crystal	space group	case	observed	method	remark	result
SrOBr	C2/m	at 3 GPa	-	rVV10	-	average volume per atom 21.3 Å³/atom
PbSi3	C2/m	on the lattice of GeSi3	-	DFT-PBEsol	without LO-TO splitting	highest-frequency Γ mode without LO–TO splitting 593 cm⁻¹
Cu4PdAs	F-43m	-	-	DFT-PBEsol	without LO-TO splitting	highest-frequency Γ mode without LO–TO splitting 364 cm⁻¹
Ag5Pt	P-62m	-	-	DFT-r2SCAN	-	mean density of states in a window of roughly ±0.2 eV centred on E_F 0.272 states/eV per atom; direction-averaged Drude plasma frequency 6.930 eV; free-carrier plasma energy in the ab plane 7.024 eV; intraband plasma energy for polarisation parallel to the c axis 6.739 eV; mean ρ_0 × λ over crystal directions 11.01 10⁻¹⁶ Ω m²; resistivity–mean free path product in the basal plane 10.79 10⁻¹⁶ Ω m²
Cs2Cu2Cl2IBr	Amm2	+3% uniaxial strain along [001]	-	DFT-HSE06	-	lowest zone-centre optic mode frequency (negative when imaginary) 35.74 cm⁻¹
Hf2NbAu	P4/mmm	-	-	WC	-	mean density of states in a window of roughly ±0.4 eV centred on E_F 1.016 states/eV per atom
Sn5GeSi3C	Cm	-4.5% biaxial strain in the (001) plane	-	DFT-PBEsol	-	mean density of states in a window of roughly ±0.2 eV centred on E_F 0.097 states/eV per atom; elastic strain energy 37.34 meV per atom; average in-plane normal stress (+ tensile, − compressive) -5.474 GPa
TiSi	P4/mmm	-	TiSi (Pnma): formation enthalpy -143 kJ/mol (mass spectrometry)	DFT (LDA)	doubtful: it includes the strain energy of another functional's geometry	enthalpy of formation 0.01 eV per atom
AlMo3Nb3Ta	R3	-	-	DFT-PBEsol	-	stiffness matrix element C33 313.6 GPa; stiffness matrix element C44 109.0 GPa; Poisson's ratio ν_H in the Hill approximation 0.309; polycrystalline longitudinal elastic wave velocity v_l 5.853 km s⁻¹; speed of sound (shear waves, polycrystal) 3.074 km s⁻¹; θ_D from the mean sound velocity 402.7 K
FrNa2AsSe4	I-42m	on the lattice of FrNa2AsS4	-	DFT-HSE06	-	calculated band gap 2.22 eV
KICl2	P6_3/mmc	-	-	DFT-r2SCAN	-	static relative permittivity 5.4
Sr3PCl3	Pm-3m	on the lattice of Ca3PCl3	-	TPSSh	-	calculated E_g (direct) 1.766 eV
Ga7PAs6	R3m	-	-	PET-OMat-S (machine-learned potential)	-	enthalpy of formation -0.34 eV per atom
Sn2Au5Ag	I4/mmm	-	-	DFT-r2SCAN	-	D_calc 14.53 g/cm3; mean distance to the closest neighbouring atom 2.972 Å; unit cell dimension a 6.094 Å; c-axis length 8.189 Å; average distance from the Sn site to its 12 nearest neighbors 2.997 Å
TaLaO4	C2/c	-	-	DFT-PBEsol	-	enthalpy of formation -3.29 eV per atom
MoScN3	Ama2	+1.5% biaxial strain in the (100) plane	-	DFT-PBEsol	-	calculated E_g (direct) 1.214 eV